Calculated properties

| Compound | Symmetry | System | Method | Remark | Result | experiment |
|---|---|---|---|---|---|---|
| GaIrRuV | #216 | - | TM | - | volume 13.5 Å³ per atom | - |
| MgTe | #216 | -0.8% biaxial strain in the (001) plane | optB88-vdW | - | E<sub>strained</sub> − E<sub>unstrained</sub> 1.304 meV atom⁻¹; average in-plane stress (σ<sub>xx</sub> + σ<sub>yy</sub>)/2 (tensile > 0) -0.327 GPa | - |
| BrTeY | #59 | +1% biaxial strain in the (001) plane | evGW0@PBEsol | - | calculated band gap 2.56 eV | - |
| Ag2Pt3Zn | P4/mmm | - | PBEsol | - | electronic density of states near the Fermi level (within about 0.2 eV) 0.437 states/eV per atom; Hill shear modulus 58.11 GPa; VRH-averaged elastic modulus E 158.5 GPa; C<sub>11</sub> 305.4 GPa; C<sub>12</sub> 119.9 GPa; C<sub>13</sub> 168.3 GPa | - |
| BaHfS<sub>3</sub> | #167 | - | r2SCAN | doubtful | harmonic mean of the directional hole effective masses 0.371 mₑ | - |
| AgGeRh<sub>2</sub> | #123 | - | r2SCAN+rVV10 | - | volume 14.4 Å³ per atom | - |
| O<sub>6</sub>PtSrTe | #149 | -1.5% biaxial strain in the (0001) plane | LDA | - | E<sub>strained</sub> − E<sub>unstrained</sub> 5.581 meV atom⁻¹; average in-plane stress (σ<sub>xx</sub> + σ<sub>yy</sub>)/2 (tensile > 0) -4.287 GPa | - |
| CuInMn<sub>2</sub>S<sub>4</sub> | #121 | on the lattice of CuMn2InSe4 | r2SCAN | - | net spin moment 0.00 μ_B/atom | - |
| InP | - | +2% biaxial strain in the (110) plane, other dimensions held | PBEsol | - | E<sub>strained</sub> − E<sub>unstrained</sub> 9.534 meV atom⁻¹; average in-plane stress (σ<sub>xx</sub> + σ<sub>yy</sub>)/2 (tensile > 0) 2.902 GPa | - |
| InAl2P2As | P3m1 | - | PET-MAD-S 1.6+D3(BJ) (machine-learned potential) | - | formation energy per atom -0.55 eV per atom | - |
| Y2C electride | R-3m | +1.6% biaxial strain in the (0001) plane | r2SCAN | - | minimum optical phonon frequency ω<sub>min</sub> at the Γ point (imaginary modes negative) 125.2 1/cm | - |
| AlCuPdRh | #216 | - | LDA (VWN) | - | electronic density of states near the Fermi level (within about 0.2 eV) 0.278 states/eV per atom; Fermi velocity averaged over the Fermi surface 6.300 10⁵ m/s | - |
| SnHfO3 | R3m | started as R3c | r2SCAN | - | volumetric mass density 7.975 g/cm³; mean distance to the closest neighbouring atom 2.058 Å; unit-cell parameter a 5.868 Å; cell parameter along the c axis 7.231 Å; min. NN distance for Sn 2.212 Å | - |
| chalcopyrite As<sub>2</sub>BeSi | - | - | LDA | - | calculated band gap 0.86 eV | - |
| Ba<sub>2</sub>CuIr | #160 | - | PBEsol | without LO-TO splitting | highest optical phonon frequency at Γ 195 1/cm | - |
| famatinite-type Cu<sub>3</sub>SbSe<sub>4</sub> | - | - | PET-OMat-S (machine-learned potential) | - | formation energy per atom -0.18 eV per atom | formation enthalpy -178.6 kJ/mol (powder, 298 K, EMF) |
| HgS<sub>2</sub>Sn | #186 | - | r2SCAN+rVV10 | - | formation energy per atom -0.28 eV per atom | - |
| L12 PdPt<sub>3</sub> | - | - | r2SCAN | - | electronic density of states near the Fermi level (within about 0.2 eV) 1.744 states/eV per atom; isotropically averaged Drude plasma energy 7.638 eV; mean ρ<sub>0</sub> × λ over crystal directions 4.403 10⁻¹⁶ Ω m² | - |
| Zr6InAl | Pm-3 | - | SevenNet-l3i5 (machine-learned potential) | without LO-TO splitting | highest optical phonon frequency at Γ 210 1/cm | - |
| Au<sub>2</sub>BrI | #113 | -1% uniaxial strain along [110] | r2SCAN+D3(BJ) | - | minimum optical phonon frequency ω<sub>min</sub> at the Γ point (imaginary modes negative) 18.94 1/cm | - |
| Al<sub>4</sub>NiZn<sub>3</sub> | #123 | - | r2SCAN | - | volumetric mass density 5.205 g/cm³; mean distance to the closest neighbouring atom 2.654 Å; unit-cell parameter a 2.757 Å; cell parameter along the c axis 15.22 Å; mean Al-site bond distance (CN = 14) 2.875 Å | - |
| YCuSTe | R-3m | - | LDA | - | calculated band gap 0.98 eV | - |
| β-Ge<sub>2</sub>Mo | #139 | +3% shear strain between [001] and [100] | r2SCAN | - | electronic density of states near the Fermi level (within about 0.2 eV) 0.162 states/eV per atom; Fermi velocity averaged over the Fermi surface 4.261 10⁵ m/s; E<sub>strained</sub> − E<sub>unstrained</sub> 6.884 meV atom⁻¹; shear stress 4.825 GPa | - |
| NaAlSnS4 | I-4 | - | HISS | - | volume 25.8 Å³ per atom | - |
| Ba2In2O5 | Ima2 | +2% biaxial strain in the (001) plane, other dimensions held | PBEsol | - | calculated band gap 0.86 eV | Ba2In2O5 (Ima2): optical gap 2.94 eV (at an unstated temperature, by diffuse reflectance spectroscopy, on a polycrystal) |
| NbOIBr2 | C2 | - | SevenNet-l3i5+D3(BJ) (machine-learned potential) | - | Hill shear modulus 7.99 GPa; VRH-averaged elastic modulus E 20.71 GPa; Poisson's ratio (Voigt–Reuss–Hill average) 0.296 | - |
| As<sub>3</sub>In<sub>4</sub>P | #156 | - | r2SCAN | - | volume 27.8 Å³ per atom | - |
| HgMnSe<sub>2</sub> | #166 | - | HSE06 | - | net spin moment 0.75 μ_B/atom | - |
| LuWO4 | P2/c | +2.4% biaxial strain in the (010) plane, other dimensions held | r2SCAN | - | minimum optical phonon frequency ω<sub>min</sub> at the Γ point (imaginary modes negative) 68.97 1/cm | - |
| AuHfNiTi | #99 | on the lattice of TiTaNiAu | r2SCAN | - | bulk resistivity at room temperature 16.8 μΩ·cm | - |
| AgCuSn | #38 | - | LDA | doubtful: it includes the strain energy of another functional's geometry | formation energy per atom 0.20 eV per atom | - |
| BeTe | F-43m | - | PBEsol | - | lattice thermal conductivity at room temperature, averaged over x, y and z 85.74 W m⁻¹ K⁻¹; mean κ<sub>lat</sub> of the monoisotopic crystal at room temperature 176.8 W m⁻¹ K⁻¹ | - |